Simulation summary

At the DFT-PBEsol level, YIn3N4 (space group Pm-3m) shows a volume of 13.0 Å³ per atom.

At the DFT (LDA) level, monoclinic Ga5AlN4As2 (space group Cm, no. 8) shows a volume of 14.1 Å³ per atom.

According to PET-OMat-S (machine-learned potential), Mg4CrSTe4 (space group I-4) (remark: doubtful: it relaxed to a cell whose proportions differ from the given one's by over 8%) has a volume of 31.2 Å³ per atom.

According to DFT-r2SCAN, cubic LiCoC4O4 (space group P-43m, no. 215) (at 6 GPa) has a volume of 15.2 Å³ per atom.

At the PET-OMat-S+D3(BJ) (machine-learned potential) level, triclinic ordered CdAs0.75P1.25 (space group P1, no. 1) shows a volume of 24.6 Å³ per atom.

At the DFT-r2SCAN level, tetragonal PbCdS2 (space group P4/mmm, no. 123) shows a volume of 23.5 Å³ per atom.

At the DFT-HSE06 level, monoclinic Sr2Ir (space group C2/m, no. 12) shows a volume of 32.2 Å³ per atom.

At the DFT-r2SCAN level, Ca8Ni3Pb (space group Pm) shows a volume of 31.2 Å³ per atom.

According to DFT-PBEsol, Tl2PdF3Cl (space group Amm2) has a volume of 21.5 Å³ per atom.

According to N12, tetragonal Fe4Co3Pt (space group I4/mmm, no. 139) has a volume of 11.6 Å³ per atom.

At the PBE+U level, rhombohedral Na5CrNi4O10 (space group R-3m, no. 166) shows a volume of 10.4 Å³ per atom.

According to DFT (LDA), trigonal Ag2InGaSe4 (space group P-3m1, no. 164) has a volume of 25.1 Å³ per atom.

According to MACE-MPA-0 (machine-learned potential), monoclinic strontium orthogermanate (space group P21/c, no. 14) has a volume of 15.4 Å³ per atom.

According to PET-OMat-S (machine-learned potential), MoCo4Al5 (space group P4/mmm) (-2.4% biaxial strain in the (001) plane) has a volume of 12.1 Å³ per atom.

According to SevenNet-0 (machine-learned potential), CoPd3 (space group P4/nmm) has a volume of 14.4 Å³ per atom.

According to DFT-r2SCAN, hexagonal Sr2PtCu (space group P63/mmc, no. 194) (+1.5% biaxial strain in the (0001) plane) has a volume of 32.9 Å³ per atom.

According to DFT-PBEsol, In2S3 (space group Cc) (-1.5% uniaxial strain along [010]) has a volume of 25.4 Å³ per atom. In the lab, unstrained In2S3 (R-3c) shows a volume of 21.83 Å³/atom (diffraction).

According to DFT-PBEsol, Cu2ZnGeS4 (space group Ama2) has a volume of 18.5 Å³ per atom.

At the SevenNet-l3i5 (machine-learned potential) level, BaLaPd2P2 (space group P-3m1) (-2.4% biaxial strain in the (0001) plane) shows a volume of 22.6 Å³ per atom.

At the DFT-HSE06 level, monoclinic RuFeP4 (space group P2/m, no. 10) shows a volume of 13.3 Å³ per atom.

At the DFT-PBEsol level, tetragonal TiFe3Al2 (space group P4/mmm, no. 123) (-1.2% biaxial strain in the (001) plane) shows a volume of 11.7 Å³ per atom.

At the PET-OMAD-S (machine-learned potential) level, Sr2CdAg4Ga3 (space group P-4m2) shows a volume of 21.9 Å³ per atom.

According to DFT-r2SCAN, hexagonal Hf6CoSe2 (space group P-62m, no. 189) has a volume of 18.6 Å³ per atom.

At the DFT-HSE06 level, NiCu2 (space group C2/m) (at 16 GPa) shows a volume of 10.5 Å³ per atom.

According to PET-OMat-S (machine-learned potential), tetragonal PtCoCu6 (space group P4/mmm, no. 123) (+0.8% biaxial strain in the (001) plane) has a volume of 12.3 Å³ per atom.

At the vdW-DF-C09 level, tetragonal Li8Pb (space group I4/mmm, no. 139) shows a volume of 19.6 Å³ per atom.

According to DFT-r2SCAN, tetragonal Nb4CrMoB4 (space group P4/m, no. 83) has a volume of 11.8 Å³ per atom.

At the HSE06+D3(BJ) level, Mg2ScAs2 (space group P-3m1) shows a volume of 19.6 Å³ per atom.

According to DFT-r2SCAN, orthorhombic Ge3SnS2Se2 (space group Pmm2, no. 25) has a volume of 23.3 Å³ per atom.

According to rVV10, C6H18AlCl3N2 (space group Pnma) (-1% uniaxial strain along [100]) has a volume of 9.8 Å³ per atom. As measured, unstrained C6H18AlCl3N2 (Pnma) has a volume of 10.38 Å³/atom (203 K, diffraction).

According to rev-vdW-DF2, AsNS2F6 (space group C2/m) (at 4 GPa) has a volume of 13.4 Å³ per atom.

At the DFT-r2SCAN level, monoclinic RaSr4O5 (space group C2/m, no. 12) shows a volume of 18.5 Å³ per atom.